α-GeTe (R3m): calculated and measured properties

Lattice constant c: calculated: vdW-DF3-opt2 10.73 Å; PBE0 11.12 Å; HSE06 hybrid DFT 10.94 Å; DFT-LDA 10.38 Å; r2SCAN meta-GGA 11.03 Å; DFT (PBEsol) 10.46 Å; optB86b-vdW 10.73 Å; r2SCAN+D4 11.11 Å; OFR2 10.63 Å; vdW-DF2 12.3 Å; DFT (PBE) 10.87 Å; rVV10 11.15 Å; r2SCAN0 11.29 Å; rev-vdW-DF2 10.78 Å | expt.: 10.67 Å (rhombohedral distorted rocksalt, 309 K, hexagonal setting, neutron powder diffraction)
Band gap: calculated: PBE0@PBE 1.15 eV; r2SCANh 0.84 eV; HSE06 hybrid DFT 0.75 eV; DFT (PBEsol) 0.38 eV; HLE17 0.95 eV; GW (G0W0@r2SCAN) 0.72 eV; GW (G0W0@PBEsol) 0.45 eV; mBJ 0.68 eV; r2SCAN meta-GGA 0.58 eV; DFT-LDA 0.38 eV; mTASK 0.72 eV; derived from G0W0@r2SCAN 0.72 eV; GW (G0W0@PBE) 0.45 eV; QSGW with the vertex 0.76 eV | expt.: 0.8 eV (optical gap, crystalline, approximate absorption edge, probably Burstein-shifted above the true gap); 0.5 eV (optical gap); 0.6 eV (distorted rock salt)
Transverse speed of sound: calculated: DFT (PBE) 2.024 km/s; r2SCAN+rVV10 2.161 km/s; PET-MAD-S 1.6 (machine-learned potential) 2.018 km/s; PW91 2.008 km/s; vdW-DF-cx 2.513 km/s; rVV10 1.939 km/s; r2SCAN meta-GGA 2.003 km/s; PET-OMAD-S (machine-learned potential) 2.069 km/s; DFT (PBEsol) 2.29 km/s; optB88-vdW 1.994 km/s; RPBE 1.801 km/s; MACE-MPA-0 (machine-learned potential) 1.602 km/s; PET-OMat-S (machine-learned potential) 1.82 km/s; DFT-LDA 2.345 km/s | expt.: 1.959 km/s (rhombohedral, ceramic, 300 K, ultrasonic flaw detector); 1.8 km/s (polycrystal, resonant ultrasound spectroscopy)